With HSE06+BSE, we obtain for MgAsP (C222) a median energy of optical excitations of 4.212 eV.
With SOGGA, we obtain for orthorhombic Ge1 Se1 Te1 (Immm) a density of states within about 0.2 eV of the Fermi energy of 0.262 states/eV per atom.
Calculations on tetragonal Cu2 Li1 Sc3 (P4/mmm) with DFT-PBEsol yield a C33 of 54.38 GPa, a C44 of 38.49 GPa, an isotropic Poisson ratio (VRH) of 0.267, a vL (polycrystal) of 4.789 km/s, an isotropic aggregate VS of 2.698 km/s and an elastic Debye temperature θD of 341.4 K.
With DFT-PBE, we obtain for orthorhombic Co2 In4 Nd5 (Pbam) a ΔEf of -0.4 eV per atom.
With PET-OMat-S (machine-learned potential), we obtain for ScInAl2N4 (P3m1) (-1% uniaxial strain along [0001]) a V/N of 13 Å³ per atom.
Calculations on cubic Ge1 Mn1 Rh1 Ti1 (F-43m) with MS2 yield a V/N of 13 Å³ per atom.
With DFT-PBEsol, we obtain for rhombohedral F6 Mo1 Pb1 (R-3) (remark: doubtful: two programs disagree under PBEsol) a V/N of 18 Å³ per atom.
Calculations on rhombohedral Au1 In1 Se2 (R-3m) with rev-vdW-DF2 yield a lowest zone-centre optic mode frequency (negative when imaginary) of 41.05 cm⁻¹.
With rVV10, we obtain for monoclinic C2H6N4O2 (P2_1/c) (remark: doubtful) a me* of 1.82 m0.
Calculations on hexagonal germanium (P6/mmm) with DFT-r2SCAN yield a ρ of 6.485 g cm⁻³, a mean nearest-neighbour distance of 2.658 Å, a cell length a of 2.842 Å, a lattice parameter c of 2.658 Å and an average nearest-neighbor distance at the 8-coordinate Ge site of 2.796 Å. When Ge (Fd-3m) is measured, the density is 5.36 g/cm³ (298 K).
Calculations on trigonal C4 Si1 Ta2 Zr1 (P3m1) with DFT-PBEsol yield a density of states within about 0.2 eV of the Fermi energy of 0.598 states/eV per atom, a Voigt–Reuss–Hill shear modulus of 57.16 GPa, a VRH Young's modulus of 155.8 GPa, a C11 of 293.3 GPa, a C12 of 126.3 GPa and a C13 of 154.4 GPa.
Calculations on MnRe2O8 (P-3m1) (+1.5% biaxial strain in the (0001) plane, other dimensions held) with r2SCAN+rVV10 (remark: not the ground state) yield a mean nearest-neighbour distance of 1.761 Å, a shortest Mn–neighbor distance in the first coordination shell of 2.118 Å and a distance from manganese to the furthest atom in its first coordination sphere of 2.118 Å.
With DFT-r2SCAN, we obtain for tetragonal In1 O1 S2 Y1 (P4/nmm) a me* of 0.96 m0.
With r2SCAN+rVV10, we obtain for hexagonal Ga2 Ni2 S5 (P6_3/mmc) a density of states within about 0.4 eV of the Fermi energy of 0.460 states/eV per atom.
With DFT-r2SCAN, we obtain for orthorhombic O4 Se1 Te1 (Ima2) (-4.5% (100) biaxial strain) a me* of 0.45 m0.
With DFT-PBEsol, we obtain for tetragonal Al2 La1 O6 Y1 (P4/mmm) (remark: doubtful) a directionally averaged hole effective mass (harmonic mean) of 0.836 m0.
With GW (G0W0 from r2SCAN), we obtain for rhombohedral Ga5 In2 P6 Sb1 (R3m) ((0001) in-plane biaxial strain of +2.25%, no out-of-plane cell relaxation) a calculated minimum direct band gap of 0.728 eV.
With PET-OMAD-S (machine-learned potential), we obtain for cubic Cu1 Mo3 (Pm-3n) (remark: without LO-TO splitting) a highest phonon wavenumber at q = 0 (without LO–TO splitting) of 251 cm⁻¹.
With DFT-HSE06, we obtain for monoclinic Br1 Fe2 I5 (Cm) (remark: doubtful: it includes the strain energy of another functional's geometry) a ΔEf of -0.6 eV per atom.
Calculations on BaAl2ZrO6 (P4/mmm) with DFT-r2SCAN yield a me* of 0.65 m0.
Calculations on CoAu5In2Bi2 (P3m1) with DFT-r2SCAN (remark: doubtful) yield a density of states within about 0.2 eV of the Fermi energy of 0.421 states/eV per atom.
Calculations on CsCl-type magnesium monoxide (at 4 gigapascals) with DFT-r2SCAN yield a V/N of 9 Å³ per atom. Experimentally, MgO (Fm-3m) at ambient pressure has a volume of 9.33 Å³/atom (diffraction).
With MN12-SX, we obtain for MgGeF6 (P-31c) (on the lattice of MgTiF6) a calculated minimum direct band gap of 8.290 eV and a median energy of optical excitations of 17.69 eV.
Calculations on tetragonal Hf3 Te2 (I4/mmm) (+1.2% (001) biaxial strain) with r2SCAN+D3(BJ) yield a (001) out-of-plane strain of -0.736 %.